DFT results

r²SCAN+SOC run on Ca2PtNiN (space group P4/mmm), Pb substituting for Pt, 1 in 6 finished: DOS near EF (about ±0.4 eV) = 0.446 states/eV per atom
HISS+SOC run on HgZn₂S₂Te (space group Imm2), (1 0 0) slab, t_film = 6.0 Å (remark: doubtful: this k-mesh is coarse for a metal) finished: electron affinity χ = 3.5 eV
DFT-HSE06 run on Hf₂Zr₂Ni₃As₈ (space group P4̄m2) finished: E_form = -0.8 eV atom⁻¹
r²SCAN+SOC run on Sr₃RhIn₃Sn₂ (space group P6̄2m), (101̄0) slab, t_film = 6.7 Å finished: DOS near EF (about ±0.2 eV) = 1.055 states/eV per atom
DFT-r2SCAN run on TlInZrBr6 (space group R3) (remark: doubtful: it includes the strain energy of another functional's geometry) finished: E_form = -1.4 eV atom⁻¹
DFT-PBEsol run on VHfTaC₃ (space group I4mm), (1 0 0) slab, t_film = 6.3 Å finished: workfunction = 4.2 eV
DFT-PBEsol run on Sr₂Cu₂BiSb (space group C2/m) finished: polycrystalline longitudinal elastic wave velocity vl = 3.747 km s⁻¹, polycrystalline shear wave velocity = 2.219 km s⁻¹, elastic Debye temperature θD = 247.2 K
DFT-HSE06 run on YAuO₂ (space group R3̄m) finished: average electron effective mass = 0.39 m0
DFT-r2SCAN run on ordered In₀.₅Ga₀.₅P₀.₅Sb₀.₅ (space group I2₁2₁2₁), neutral gallium-on-indium antisite defect (Ga_{In}), 32-atom host supercell finished: average nearest-neighbor outward relaxation at the defect site = -0.132 Å, greatest distance moved by any host atom = 0.145 Å
DFT-HSE06 run on TaPd₂ (space group Immm), substitutional antimony impurity at the tantalum site (Sb_{Ta}), 1 in every 9 substituted finished: DOS near EF (about ±0.4 eV) = 0.437 states/eV per atom
SevenNet-l3i5 (machine-learned potential) run on TaRh2Al (space group I4/mmm) finished: isotropic shear modulus μ (Hill approximation) = 76.95 GPa, Young's modulus (Voigt–Reuss–Hill average) = 206.5 GPa, second-order elastic constant C11 = 286.8 GPa, second-order elastic constant C12 = 188.8 GPa, second-order elastic constant C13 = 167.8 GPa, second-order elastic constant C33 = 340.4 GPa
vdW-DF-C09 run on NbMo4SSe9, neutral Mo-on-Se antisite (site 2 of 5) in a sheet, 30-atom cell finished: DOS near EF (about ±0.4 eV) = 0.153 states/eV per atom
DFT-r2SCAN run on Cr4ZnC2P (space group P-6m2), In substituting for Zn, 1 in 4 (remark: doubtful) finished: cell length a = 2.956 Å, lattice parameter c = 11.89 Å, mean distance between the dopant and its 12 nearest neighbours = 2.872 Å, lattice volume change on a per-atom basis = 5.879 %
GAM run on Ag₂SnS₂Te (space group Cmc2₁), (1 0 0) slab, t_film = 12.3 Å (remark: doubtful: it includes the strain energy of another functional's geometry) finished: surface energy per unit area = 0.2 J/m2
HSE12s run on MgRh₂PdB (space group P2/m), substitutional lithium impurity at the palladium site (Li_{Pd}), 1 in every 6 substituted finished: DOS near EF (about ±0.4 eV) = 0.524 states/eV per atom
MACE-MPA-0 (machine-learned potential) run on CaCdV2O7 (space group C2) finished: volume = 15 Å³/atom
DFT-PBEsol run on IrRh2Pt (space group R-3m) finished: volume = 14 Å³/atom
DFT-HSE06 run on In4GaPSb4 (space group Cm), (010) surface, 6.7 Å film finished: calculated band gap = 0.8 eV
DFT-r2SCAN run on PdAu₃Cu₂Sn₈ (space group Pm) finished: calculated band gap = 0.0 eV
DFT (LDA) run on C15 NbCr₂, substitutional tin impurity at the niobium site (Sn_{Nb}), 1 in every 8 substituted finished: DOS near EF (about ±0.4 eV) = 0.990 states/eV per atom
DFT-PBEsol run on VCl3 (space group P-31m), sheet, 1 layer finished: DOS near EF (about ±0.2 eV) = 1.086 states/eV per atom, spin polarization near EF = 100 %, largest atomic spin magnetic moment = 1.827 μ_B
DFT-r2SCAN run on Ta2AuAl (space group I4/mmm), (100) surface, 3.9 Å film finished: DOS near EF (about ±0.2 eV) = 0.953 states/eV per atom
DFT-r2SCAN run on Cu₂InSe₂S (space group Cc), neutral vacancy on the selenium sublattice (V_{Se}) (next to 3 Cu and 1 In), 36-atom host supercell finished: average nearest-neighbor outward relaxation at the defect site = 0.594 Å, greatest distance moved by any host atom = 0.682 Å
DFT-PBEsol run on Y₂AgNi₃Ge₄ (space group C222) finished: DOS near EF (about ±0.4 eV) = 0.478 states/eV per atom
DFT-PBEsol run on ceria (cerium(IV) oxide), (1 1 1) slab, t_film = 12.5 Å finished: valence band maximum below the vacuum level = 6.3 eV [expt.: CeO2 (Fm-3m): ionisation energy 7.55 eV (film, (111) face, photoelectron spectroscopy)]
GFN1-xTB (tight binding) run on TiMo3S5Se3 (space group Cm), N substituting for Se (site 2 of 3), 1 in 6 (remark: doubtful: it relaxed to a cell whose proportions differ from the given one's by over 8%) finished: DOS near EF (about ±0.4 eV) = 0.445 states/eV per atom
DFT-r2SCAN run on La₃Ag₅Zn₆ (space group C2/m) finished: cell length a = 14.20 Å, unit cell dimension b = 9.477 Å, lattice parameter c = 4.503 Å
DFT-HSE06 run on Zr₂PdAl₃ (space group P6₃/mmc), (101̄0) slab, t_film = 13.9 Å finished: calculated band gap = 0.0 eV
DFT-r2SCAN run on MgPtPdAg (space group Pmmm), neutral silver-on-platinum antisite defect (Ag_{Pt}), 32-atom host supercell finished: average nearest-neighbor outward relaxation at the defect site = 0.025 Å, greatest distance moved by any host atom = 0.068 Å
r²SCAN+rVV10 run on WAl₄ (space group P1), substitutional iron impurity at the aluminum site (Fe_{Al}) (site 5 of 7), 1 in every 24 substituted finished: DOS near EF (about ±0.4 eV) = 0.314 states/eV per atom, spin polarization near EF = 1.66 %, net μ_spin per cell = 3.154 μ_B, largest atomic spin magnetic moment = 2.840 μ_B
PET-MAD-S 1.6 (machine-learned potential) run on TiGa₂ (space group I4₁/amd), (0 0 1) slab, t_film = 6.0 Å finished: surface energy per unit area = 1.6 J/m2
DFT-r2SCAN run on MgIr₄ (space group I4/m), (1 1 0) slab, t_film = 4.3 Å finished: surface energy per unit area = 2.7 J/m2